First-principles data

rSCAN gives Li2TaNbO6 (R3, No. 146) (remark: doubtful: it includes the strain energy of another functional's geometry) a ΔEf of -2.85 eV/atom.
MACE-MPA-0 (machine-learned potential) gives CsRbSnBr6 (F-43m, No. 216) a ΔEf of -1.41 eV/atom.
LAK gives Na2WO4 (Fd-3m, No. 227) a ΔEf of -2.44 eV/atom. When it is measured, the formation enthalpy is -1545 kJ/mol (reaction calorimetry).
PET-MAD-S 1.6 (machine-learned potential) gives Ta2NbC3 (C2/m, No. 12) a ΔEf of -0.72 eV/atom.
r2SCAN+D3(BJ) predicts that an atomically thin sheet of β-InSe (1 layer) has a ΔEf of -0.61 eV/atom.
PBEsol gives Al3GaO6 (R-3) a ΔEf of -2.85 eV/atom.
PBEsol predicts that Zn6As2PBr3 (P1) has a ΔEf of -0.36 eV/atom.
PBEsol gives Mg4ZnO5 (C2/m) a ΔEf of -2.50 eV/atom.
PET-OMat-S (machine-learned potential) gives FeRuZnGe (I4/mmm, No. 139) a ΔEf of 0.00 eV/atom.
PW91 gives Sc2InGaN4 (Pmm2, No. 25) (remark: doubtful: it includes the strain energy of another functional's geometry) a ΔEf of -0.86 eV/atom.
SevenNet-l3i5+D3(BJ) (machine-learned potential) predicts that BiAsSb2S2Te4 (Cm) has a ΔEf of -0.18 eV/atom.
SevenNet-l3i5 (machine-learned potential) gives KF (Fm-3m) a ΔEf of -2.78 eV/atom. Experiment gives it a formation enthalpy of -567 kJ/mol, or -2.94 eV/atom (298.15 K, National Bureau of Standards evaluated thermochemical data).
SevenNet-l3i5 (machine-learned potential) gives WMo (Cmmm, No. 65) a ΔEf of -0.04 eV/atom.
PET-OMat-S (machine-learned potential) predicts that Ni3PdGeSi3 (Pm, No. 6) has a ΔEf of -0.42 eV/atom.
LDA predicts that Bi2Sb2SeTe5 (Cm, No. 8) has a ΔEf of -0.20 eV/atom.
LDA predicts that Ti3SnSi4S16 (I-4m2, No. 119) has a ΔEf of -0.82 eV/atom.
PBE+D3(BJ) predicts that Sb4SeS3I4 (Pm, No. 6) has a ΔEf of -0.52 eV/atom.
SevenNet-l3i5 (machine-learned potential) predicts that ZrS2 (Pnma) has a ΔEf of -1.42 eV/atom. In the lab, ZrS2 (hexagonal, P-3m1) shows a formation enthalpy of -577.4 kJ/mol, or -1.995 eV/atom (298 K).
PBEsol gives LiFeF4 (Cmmm, No. 65) (remark: not the ground state; doubtful: it includes the strain energy of another functional's geometry) a ΔEf of -2.37 eV/atom.
PBEsol predicts that Sc2TaNbO8 (P1) has a ΔEf of -3.23 eV/atom.
vdW-DF2 predicts that NbW2MoSe8 (P-6m2, No. 187) (remark: doubtful: it includes the strain energy of another functional's geometry) has a ΔEf of -0.45 eV/atom.
AM05 gives SnGe3Si4C8 (R3m, No. 160) (remark: doubtful: it includes the strain energy of another functional's geometry) a ΔEf of 0.17 eV/atom.
r²SCAN predicts that Ga2Te5 (I4/m) (remark: doubtful: it includes the strain energy of another functional's geometry) has a ΔEf of -0.29 eV/atom.
PET-OMat-S (machine-learned potential) predicts that Sn3CSi12 (P3m1, No. 156) has a ΔEf of 0.19 eV/atom.
PET-OMat-S (machine-learned potential) predicts that LiGaTe2 (R3m, No. 160) has a ΔEf of -0.56 eV/atom.
PET-MAD-S 1.6 (machine-learned potential) gives GaAlP2 (P3m1) a ΔEf of -0.62 eV/atom.
PBE gives NaInS2 (R-3m, No. 166) (remark: doubtful: it includes the strain energy of another functional's geometry) a ΔEf of -0.89 eV/atom.
PET-OMAD-S (machine-learned potential) predicts that Zr2As3P (Pm, No. 6) has a ΔEf of -0.96 eV/atom.
MS2 gives LiAlSiGeO6 (C2, No. 5) (remark: doubtful: it includes the strain energy of another functional's geometry) a ΔEf of -2.43 eV/atom.
PBE predicts that β-quartz GeO2 has a ΔEf of -1.56 eV/atom. In experiments on GeO2 (hexagonal, P3121), the formation enthalpy is -551 kJ/mol, or -1.904 eV/atom (298 K).
r²SCAN predicts that antiferrodistortive SrTiO3 (remark: doubtful: it includes the strain energy of another functional's geometry) has a ΔEf of -3.46 eV/atom. In experiments on SrTiO3 (perovskite, Pm-3m), the formation enthalpy is -397 kcal/mol, or -3.44 eV/atom (298 K).
PBEsol predicts that In2TaVO8 (Amm2, No. 38) has a ΔEf of -2.16 eV/atom.